Computed values

SnPd2Te4Se2 (space group P3m1) (on the lattice of TiPd2Te4Se2) was studied in DFT (PBE), where its theoretical energy gap equals 0.00 eV.

Experimentally, W0.75Mo0.25S2 (alloy, P63/mmc) has a band gap of 2.27 eV (1 layer, 300 K, scanning tunnelling spectroscopy). Within GFN1-xTB (tight binding), ordered W0.75Mo0.25S2 (space group Imm2) is found to have a theoretical energy gap of 1.78 eV.